How well do first-principles methods describe HoPd2Ge2 (I4/mmm)?

Volume
- calculated, PBE: 18.46 Å³/atom
- calculated, r2SCAN: 17.99 Å³/atom
- measured: 17.78 Å³/atom (diffraction)